First-principles data

Within LDA, the (100) face of Ti2WB2 (#127) (12.0 Å film) is found to have a near-Fermi-level density of states (DOS, window half-width ≈ 0.2 eV) of 0.604 states/eV per atom.
MnFe2Ni (#99) was studied in BEEF-vdW, where its near-Fermi-level density of states (DOS, window half-width ≈ 0.4 eV) equals 1.344 states/eV per atom, its spin polarization near EF equals 11.06 % and its highest spin moment of any atom equals 2.098 μB.
InAlS3 (#36) was studied in rVV10 (remark: without LO-TO splitting), where its highest optical phonon frequency at Γ equals 455 cm^-1.
The (010) face of NiCu5 (#38) (5.0 Å film) was studied in r2SCAN+rVV10, where its near-Fermi-level density of states (DOS, window half-width ≈ 0.2 eV) equals 0.459 states/eV per atom.
FrAlGe (#129) was studied in PET-MAD-S 1.6 (machine-learned potential) (remark: doubtful: it relaxed to a cell whose proportions differ from the given one's by over 8%), where its C11 equals 46.90 GPa, its C12 equals 0.48 GPa, its C13 equals 2.91 GPa, its C33 equals 15.62 GPa and its C44 equals -1.70 GPa.
Rh substituting for Zn in chalcopyrite ZnSiP2 (I-42d) (1 in 8) was studied in PBEsol (remark: doubtful), where its total magnetic moment per cell equals 0.202 μB and its highest spin moment of any atom equals 0.053 μB.
Within LDA, IrGe (#62) (remark: doubtful: it includes the strain energy of another functional's geometry) is found to have a ΔEf of -0.34 eV atom⁻¹. As measured, it has a formation enthalpy of -66.2 kJ/mol (by direct synthesis calorimetry).
Within HISS, a substitutional phosphorus impurity at the carbon site (next to 1 H) in ZnC4H2O4 (#15) (12.5% P) (remark: doubtful) is found to have a theoretical largest spacing between adjacent energy levels near the Fermi level of 2.596 eV.
The (100) face of Cs2IrClBr5 (#107) (14.7 Å film) was studied in LDA, where its theoretical VBM–CBM gap equals 0.00 eV.
Within r2SCAN+rVV10, the (110) face of RhNiCuZn (#216) (8.2 Å film) is found to have a surface energy per unit area of 2.06 J m-2.
Within LDA, the (10-11) face of Sn3Sb2Se6 (#162) (9.3 Å film) (remark: doubtful: it includes the strain energy of another functional's geometry) is found to have a surface energy per unit area of 0.40 J m-2.
Within r²SCAN, MnFe3 (P63/mmc) is found to have a cell volume per atom of 13.0 A^3/atom.
Within SOGGA, a neutral P vacancy (site 1 of 6) in GaB2P3 (Cm) (24-atom cell, from the pure elements) (remark: doubtful: the cell, or its vacuum, may be too small for this result) is found to have a defect formation enthalpy ΔHf of 4.35 eV.
Within r²SCAN, a substitutional tellurium impurity at the selenium site (site 1 of 3) in Sc6SbSe5 (#12) (1 in 20) is found to have a cell parameter a of 6.814 angstrom, a lattice constant b of 11.77 angstrom, a c lattice constant of 6.806 angstrom, an average distance from the dopant site to its 6 nearest neighbors of 2.912 angstrom and a relative change in mean atomic volume of 1.059 %.
Mg6Pd2Zn (#164) was studied in mBEEF, where its near-Fermi-level density of states (DOS, window half-width ≈ 0.4 eV) equals 0.291 states/eV per atom.
Within LDA, a substitutional gallium impurity at the zinc site (site 2 of 3) in CdZnSSe (#25) (1 in 6) (remark: doubtful: it includes the strain energy of another functional's geometry) is found to have a substitution energy E_sub of 1.25 eV.
Neutral antisite copper on the gold sublattice (11-fold site) in Au4AgCu2 (#55) (28-atom cell, from the pure elements) was studied in HSE06 (remark: doubtful: it includes the strain energy of another functional's geometry), where its defect formation enthalpy ΔHf equals 0.19 eV.
A15 W3Si (#223) was studied in r2SCAN+SOC, where its near-Fermi-level density of states (DOS, window half-width ≈ 0.4 eV) equals 0.421 states/eV per atom.
The (11-20) surface of Zr2WVC4 (R3m) (6.3 Å film) was studied in HSE06 (remark: doubtful: it includes the strain energy of another functional's geometry), where its surface energy per unit area equals 2.87 J m-2.
The (100) surface of CaPt3P (I4mm) (6.0 Å film) was studied in HSEsol+SOC, where its theoretical VBM–CBM gap equals 0.00 eV. In experiments on bulk CaPt3P (antiperovskite-based tetragonal, P4/nmm), the band gap is 0 eV (a metal, no gap).
The (100) face of V7Rh (#139) (6.3 Å film) was studied in HSE06 (remark: doubtful: it includes the strain energy of another functional's geometry), where its surface energy per unit area equals 3.00 J m-2.
The (100) surface of CaFeO3 (Pnma) (7.9 Å film) was studied in PBEsol, where its net spin moment equals 0.68 Bohr magnetons per atom.
Within r²SCAN, the (001) face of Cs2Hg3Ge2S8 (#2) (8.5 Å film) is found to have a CBM depth below vacuum of 3.56 eV.
Within r²SCAN, the (100) face of SrCuIn3 (#107) (6.7 Å film) is found to have a surface energy per unit area of 0.78 J m-2.